Within GGA-PBE, shandite-type Ni3Pb2Se2 in R-3m is found to have a volume of 19.9 Å³ per atom. In the lab, it shows a volume of 18.59 Å³/atom (diffraction).